DFT results

1. baddeleyite-type NbNO, (001) face, 7.6 Å film: PBE0@PBE calculated smallest direct gap 3.711 eV [observed: NbNO (P21/c): optical gap = 2.1 eV (at an unstated temperature, on a film)]
2. Li$_2$TaSbO$_6$ (R$\bar{3}$), (11$\bar{2}$0) face, 10.3 Å film: HSE06@PBE calculated smallest direct gap 4.072 eV
3. scheelite SrWO4 (I41/a), (001) surface, 5.9 Å film: DFT (PBEsol) calculated smallest direct gap 4.518 eV
4. Mo$_3$SSe$_5$ (Cm): HSE06@PBE calculated smallest direct gap 1.934 eV